Hf₄Al₂CN [P3̄m1] (+0.5% biaxial strain in the (0001) plane) was studied in PBEsol, where its atomic volume equals 15.9 Å^3/atom.
Within LDA, ZrTiO4 [Cmmm] (+1.2% biaxial strain in the (001) plane) is found to have an atomic volume of 11.5 Å^3/atom.
TiWN [P3m1] was studied in RPBE, where its atomic volume equals 12.5 Å^3/atom.
SnGeO₄ [P2₁/c] (-0.8% biaxial strain in the (001) plane) was studied in rigid-ion Morse (force field), where its atomic volume equals 9.9 Å^3/atom.
Within r²SCAN, TiSi₂O₆ [C222] is found to have an atomic volume of 15.6 Å^3/atom.
Al2MoO6 [P-31m] was studied in PET-OMat-S (machine-learned potential), where its atomic volume equals 9.5 Å^3/atom.
Within SevenNet-l3i5+D3(BJ) (machine-learned potential), Cu₂ScGaO₄ [P3̄m1] is found to have an atomic volume of 11.9 Å^3/atom.
K₆OBr₄ [R3̄c] was studied in PBEsol, where its atomic volume equals 31.9 Å^3/atom.
Within PBE, InAl2N3 [P3m1] (+3% uniaxial strain along [11-20]) is found to have an atomic volume of 12.5 Å^3/atom.
Within MACE-MPA-0+D3(BJ) (machine-learned potential), Ga₂Al₃Sb₂As₃ [Cm] is found to have an atomic volume of 24.9 Å^3/atom.
In₄AlP₅ [Cm] was studied in PET-OMAD-S (machine-learned potential), where its atomic volume equals 24.3 Å^3/atom.
SrFeCO₂ [P4/mmm] was studied in PET-OMat-S (machine-learned potential), where its atomic volume equals 12.6 Å^3/atom.
Within RPBE, Lu₂ScMg₉ [P3̄m1] is found to have an atomic volume of 24.7 Å^3/atom.
Nb2Mo2CN3 [P2/m] was studied in SevenNet-0 (machine-learned potential), where its atomic volume equals 10.8 Å^3/atom.
Within PBEsol, CoPd [Pmmn] is found to have an atomic volume of 12.7 Å^3/atom.
Within r²SCAN, Pt3PdGeSi3 [Pm] (-1.5% biaxial strain in the (100) plane) is found to have an atomic volume of 15.2 Å^3/atom.
Within PBE, CdSnO2 [P4/mmm] is found to have an atomic volume of 15.2 Å^3/atom.
GeSiN₂O [Cc] (Cc order with 71% unlike pairs) was studied in SevenNet-0+D3(BJ) (machine-learned potential), where its atomic volume equals 12.9 Å^3/atom.
Within MACE-MPA-0 (machine-learned potential), Cr₃SnO₈ [C2/m] is found to have an atomic volume of 10.7 Å^3/atom.
rock salt lanthanum arsenide [Fm3̄m] (-0.5% uniaxial strain along [111]) was studied in PET-OMAD-S (machine-learned potential), where its atomic volume equals 28.9 Å^3/atom. Experimentally, unstrained LaAs (Fm-3m) has a volume of 29.09 Å³/atom (diffraction).
Within PET-MAD-S 1.6 (machine-learned potential), Zn₃S₂Se [Cm] (-0.8% uniaxial strain along [100]) is found to have an atomic volume of 20.6 Å^3/atom.
Within PBE, LaAgO₂ [R3̄m] is found to have an atomic volume of 20.0 Å^3/atom.
Within PET-MAD-S 1.6+D3(BJ) (machine-learned potential), AuAlF4 [Cmmm] is found to have an atomic volume of 13.6 Å^3/atom.
Within PBE, cubic indium(III) nitride is found to have an atomic volume of 16.0 Å^3/atom. In the lab, InN (P63mc) shows a volume of 15.39 Å³/atom (diffraction).